Calculated properties

Task: estimate the HISS result for AcF2I (space group P-3m1, no. 164) (-2.4% uniaxial deformation along [1-100], cell otherwise fixed).
Answer: calculated band gap Eg 5.69 eV

Q: What does HSE06 give for CsBiO2 (space group C2/c, no. 15)?
A: The calculated band gap Eg is 3.39 eV.

Task: estimate the HSE06 result for Mg2ScPd (space group F-43m, no. 216).
Answer: calculated band gap Eg 0.00 eV

Task: estimate the HSE06 result for ZnFeP2O7 (space group P1, no. 1).
Answer: calculated band gap Eg 3.85 eV

Task: estimate the GW (G0W0@HSE06) result for NbIrSi (space group F-43m, no. 216) (lattice parameters set to NbIrGe values).
Answer: calculated band gap Eg 0.95 eV

Task: estimate the HSE06 result for CaRh2GaSi (space group I4mm, no. 107) (5 GPa).
Answer: calculated band gap Eg 0.00 eV

Q: What does r²SCAN give for Nb2CuAl3 (space group R-3m, no. 166)?
A: The calculated band gap Eg is 0.00 eV.

Task: estimate the optB88-vdW result for α-V2O5 (space group Pmmn, no. 59) ((001) biaxial strain, ε = -1%).
Answer: calculated band gap Eg 1.92 eV
Experimentally, unstrained V2O5 (Pmmn) has a band gap of 2.24 eV (single crystal).

Q: What does HSE12 give for SnCaF4 (space group P4/mmm, no. 123)?
A: The calculated band gap Eg is 4.88 eV.

Task: estimate the HSE06 result for TiAl3-type TaNi3 ((001) biaxial strain, ε = -3.6%).
Answer: calculated band gap Eg 0.00 eV

Q: What does LDA (VWN) give for RhCuAs (space group F-43m)?
A: The calculated band gap Eg is 0.00 eV.

Task: estimate the evGW0@r2SCAN result for calcite (CaCO3) ((10-10) biaxial strain, ε = +1.5%).
Answer: calculated band gap Eg 8.32 eV

Q: What does HSEsol+SOC give for BSi2As (space group I-42d, no. 122)?
A: The calculated band gap Eg is 0.52 eV.

Q: What does HISS give for Ca2LaSc (space group P4mm, no. 99) (lattice parameters set to Ca2LaY values)?
A: The calculated band gap Eg is 0.00 eV.

Task: estimate the HISS result for Sn3Se2 (space group I4/mmm, no. 139).
Answer: calculated band gap Eg 0.00 eV

Task: estimate the r²SCAN result for RbIrS2 (space group P-3m1, no. 164) (lattice parameters set to KIrS2 values).
Answer: calculated band gap Eg 1.65 eV

Task: estimate the EV93 result for BaMgO2 (space group P3121).
Answer: calculated band gap Eg 4.00 eV

Q: What does r²SCAN give for Mg3Hf2Ru (space group P4/mmm, no. 123)?
A: The calculated band gap Eg is 0.00 eV.

Task: estimate the DD-RSH-CAM result for Ge2ZrTiO8 (space group Cmm2, no. 35) (lattice parameters set to Hf2ZrTiO8 values).
Answer: calculated band gap Eg 4.46 eV

Q: What does GGA-PBEsol give for ZrGeO4 (space group Cmmm) (-2.25% uniaxial strain along [100])?
A: The calculated band gap Eg is 1.45 eV.

Task: estimate the HSE06 result for SnGe3C2 (space group P3m1, no. 156) ((0001) biaxial strain, ε = -0.8%).
Answer: calculated band gap Eg 0.00 eV

Q: What does r2SCAN-L give for RuGe (space group P6/mmm, no. 191)?
A: The calculated band gap Eg is 0.00 eV.
Experimentally, RuGe (B20 cubic, P213) has a band gap of 0.15 eV (ceramic, electrical resistivity).

Q: What does HSE06 give for InGaN2 (space group R3m, no. 160)?
A: The calculated band gap Eg is 1.19 eV.
In experiments on In0.5Ga0.5N (alloy, wurtzite, P63mc), the band gap is 1.75 eV (film, 295 K, optical absorption).

Task: estimate the GW (G0W0@PBEsol) result for CsLaTeSe (space group R3m).
Answer: calculated band gap Eg 2.62 eV

Task: estimate the HSE06 result for Pt5Pd (space group P4/mmm, no. 123).
Answer: calculated band gap Eg 0.00 eV

Q: What does GLLB-SC give for BiGaF6 (space group R-3, no. 148) ((11-20) biaxial strain, ε = -0.5%)?
A: The calculated band gap Eg is 7.61 eV.

Task: estimate the HISS result for FrScSe2 (space group R-3m, no. 166) (lattice parameters set to FrLuSe2 values).
Answer: calculated band gap Eg 2.73 eV

Q: What does HSE06 give for VCu4 (space group C2/m) (remark: not the ground state)?
A: The calculated band gap Eg is 0.00 eV.

Q: What does HSE06 give for Sc2SnO5 (space group Cmc21, no. 36)?
A: The calculated band gap Eg is 3.43 eV.

Q: What does HSE06 give for InGa2AlAs4 (space group Pmm2, no. 25) (+1.6% (001) biaxial strain, out-of-plane dimension fixed)?
A: The calculated band gap Eg is 1.05 eV.

Task: estimate the HSEsol result for VRu3 (space group P63/mmc, no. 194).
Answer: calculated band gap Eg 0.00 eV

Task: estimate the HSE06+D3(BJ) result for ZrSnPtS6 (space group Cm, no. 8) (lattice parameters set to ZrSnPtSe6 values).
Answer: calculated band gap Eg 1.83 eV